DFT results

hybrid DFT (HSE06) gives a substitutional iodine impurity at the sulfur site (5-fold site) in AlRbS₂ (No. 40) (1 in 16) a lattice constant a of 5.741 Å, a lattice constant b of 12.65 Å, a lattice constant c of 7.376 Å, a mean distance from the doped site to its 2 nearest neighbours of 3.464 Å and a change in volume per atom of 3.001 %.

DFT-PBEsol predicts that scheelite NbLuO₄ has a formation energy of -3.20 eV per atom.

hybrid DFT (HSE06) gives a substitutional tin impurity at the titanium site in GaTi₂N MAX phase (1 in 16) a density of states within about 0.4 eV of the Fermi level of 0.318 states/eV per atom.

DFT (r2SCAN) gives the Au₂RhSc(1 0 0) surface (No. 119) (8.1 Å film) a density of states within about 0.2 eV of the Fermi level of 0.384 states/eV per atom.

DFT-PBEsol gives the NbN(1 1 0) surface (No. 109) (7.1 Å film) (remark: doubtful: the gap is so narrow that the bands may be crossed or inverted) a computed smallest direct gap of 0.173 eV.

HSE12 gives the (001) surface of Pt2Cu (I4/mmm) (22.3 Å film) a density of states within about 0.2 eV of the Fermi level of 0.559 states/eV per atom.

hybrid DFT (HSE06) gives the (110) surface of IrNiCu2 (P4mm) (5.5 Å film) a computed band gap of 0.00 eV.

hybrid DFT (HSE06) predicts that the ilmenite-type MgGeO₃(101̄1) surface (12.3 Å film) has a surface energy of 1.69 J/m².

DFT (r2SCAN) gives the ordered RbCl₀.₂I₀.₈(0 1 0) surface (No. 71) (10.8 Å film) a surface energy of 0.09 J/m².

r2SCAN+D3(BJ)-ATM+SOC predicts that the In₂Zr₄N(1 1 0) surface (No. 141) (7.8 Å film) has a work function of 3.51 eV.

hybrid DFT (HSE06) predicts that Au₃RbSe₂ (No. 164) has a volume of 32.0 Å³ per atom. In experiments on it, the volume is 28.17 Å³/atom (diffraction).

HSEsol predicts that A15 PtMo₃ (No. 223) has a density of states within about 0.4 eV of the Fermi level of 0.820 states/eV per atom.

DFT (r2SCAN) predicts that Ga₅PtRh₄ (No. 123) has a formation energy of -0.67 eV per atom.

DFT (r2SCAN) predicts that the Ni₂Co₃Fe(1 1 0) surface (No. 12) (9.6 Å film) has a density of states within about 0.2 eV of the Fermi level of 0.825 states/eV per atom, a spin polarisation near the Fermi level of -67.32 % and a largest spin moment on one atom of 3.039 μB.

hybrid DFT (HSE06) gives the PbRb₂O₃(1 0 0) surface (No. 62) (9.1 Å film) an electron affinity of 3.20 eV.

r2SCAN+SOC gives a substitutional nitrogen impurity at the carbon site in PbHf₂C MAX phase (1 in 8) (remark: doubtful: it includes the strain energy of another functional's geometry) a substitution energy of -0.92 eV.

DFT (r2SCAN) gives Al₃MnZr₃Si₂ (No. 189) a density of states within about 0.4 eV of the Fermi level of 0.477 states/eV per atom.

DFT (r2SCAN) predicts that a neutral nickel-site vacancy (next to 8 Al, 4 Ni and 2 Ru) in Al₃Ni₂Ru₃Ti₂ (No. 99) (40-atom cell) has a density of states within about 0.4 eV of the Fermi level of 0.398 states/eV per atom.

hybrid DFT (HSE06) predicts that Al4TiGeO10 (Amm2) has a computed widest gap near the Fermi level of 5.072 eV and a computed gap between filled and empty levels of 5.072 eV.

BEEF-vdW predicts that the Ga₂Rh₂Y(1 0 0) surface (No. 129) (6.3 Å film) has a density of states within about 0.2 eV of the Fermi level of 0.491 states/eV per atom.

rMS-RPBEl gives Ba2CaMg3 (P4/mmm) a density of states within about 0.4 eV of the Fermi level of 0.942 states/eV per atom.

rev-vdW-DF2 predicts that the (110) surface of CsBH4 (F-43m) (12.8 Å film) has a computed band gap of 4.75 eV.

DFT-PBEsol gives a neutral In-on-Al antisite (site 4 of 5) in InAl5P2As4 (P1) (24-atom cell, from the pure elements) a formation energy of 0.61 eV.

hybrid DFT (HSE06) predicts that a substitutional phosphorus impurity at the carbon site (site 4 of 4) in V₃Ta₄C₇ (No. 166) (14.3% P) has a density of states within about 0.4 eV of the Fermi level of 0.364 states/eV per atom.

DFT (r2SCAN) predicts that a neutral platinum-site vacancy (site 1 of 7) in Pt₇Ru₅ (No. 8) (36-atom cell) has a mean outward shift of the defect site's first shell of neighbours of -0.053 Å and a largest shift of a host atom of 0.124 Å.

DFT (r2SCAN) gives Sr2Ga3Al (P-6m2) a lattice constant a of 4.349 Å and a lattice constant c of 9.597 Å.

MACE-MPA-0 (machine-learned potential) gives ZrScSi (No. 129) a volume of 19.9 Å³ per atom.

hybrid DFT (HSE06) predicts that W₂NbGe₂Si₄ (No. 107) has a computed band gap of 0.00 eV.

PET-OMat-S (machine-learned potential) predicts that a substitutional selenium impurity at the arsenic site (site 2 of 4) in In₃B₂As₄Sb (No. 1) (1 in 16) has a substitution energy of -0.54 eV.

DFT-PBEsol gives Cr substituting for Ti (3-fold site) in Ti3C2Si (P63/mmc) (1 in 24) a substitution energy of 1.52 eV.

r2SCAN+rVV10 gives CoTeBr (Pmmn) a density of states within about 0.4 eV of the Fermi level of 0.463 states/eV per atom, a spin polarisation near the Fermi level of -5.17 % and a largest spin moment on one atom of 0.308 μB.

HISS predicts that the Zn₆RuCa₂(0001) surface (No. 164) (17.4 Å film) (remark: doubtful: it includes the strain energy of another functional's geometry) has a surface energy of 0.74 J/m².